Computed values

1. W3MoO12 (Amm2), uniaxial [010] strain of +1.2%: DFT (r2SCAN) total energy per atom referenced to zero strain 1.364 meV/atom, σ (uniaxial, tension positive) 2.731 GPa
2. Cu2NiSn (Amm2), -2% biaxial strain in the (001) plane: DFT (PBEsol) electronic DOS in a window of about ±0.2 eV centered on the Fermi energy 0.440 states/eV per atom, total energy per atom referenced to zero strain 7.466 meV/atom, average in-plane normal stress (+ tensile, − compressive) -4.460 GPa
3. Ni3BP (Cmcm): DFT (PBE) lattice constant a 2.643 Å, unit-cell parameter b 10.72 Å, unit-cell parameter c 7.317 Å
4. Au (Fm-3m): MS2 electronic DOS in a window of about ±0.2 eV centered on the Fermi energy 0.279 states/eV per atom, Fermi-surface average of vF 13.52 10⁵ m/s, G_Hill 24.59 GPa, Hill-averaged Young's modulus 70.57 GPa, elastic constant C11 198.1 GPa, elastic constant C12 171.3 GPa; vs expt.: shear modulus = 28.2 GPa (polycrystal), Young's modulus = 78 GPa (fcc), C11 = 192.5 GPa (fcc, single crystal, 300 K), C12 = 162 GPa (cubic, single crystal, 298 K, adiabatic)
5. Mg3Zn2Se5 (C2/m): DFT (PBEsol) electron effective mass 0.26 m0
6. CoNiB (Ima2), -1% biaxial strain in the (001) plane: DFT (PBE) electronic DOS in a window of about ±0.2 eV centered on the Fermi energy 1.049 states/eV per atom, spin polarisation of the electronic states near the Fermi level -38.27 %, max. atomic spin moment ms 0.481 μ_B, total energy per atom referenced to zero strain 2.155 meV/atom, average in-plane normal stress (+ tensile, − compressive) -4.014 GPa
7. CoPt3Al6 (P3m1), +2.4% (0001) biaxial strain: DFT (PBEsol) lattice strain Δd/d0 of the (0001) planes -1.530 %
8. Rh2Cu (I4/mcm): PET-OMat-S (machine-learned potential) average volume per atom 14 Å³/atom
9. β-indium(II) selenide: PBE+D3(BJ) E_form -0.5 eV/atom; vs expt.: InSe (R3m): formation enthalpy = -118 kJ/mol, or -0.611 eV per atom (at 298 K)
10. LaSc2BO6 (R32): MACE-MPA-0 (machine-learned potential) E_form -3.1 eV/atom
11. chalcopyrite copper indium selenide (I-42d), uniaxial [110] strain of +1.5%: MACE-MPA-0 (machine-learned potential) average volume per atom 26 Å³/atom; vs expt.: unstrained CuInSe2 (I-42d): volume = 24.26 Å³/atom (diffraction)
12. Cu12AlZnBi2 (P-6m2), uniaxial [11-20] strain of -1.6%: DFT (PBEsol) average volume per atom 14 Å³/atom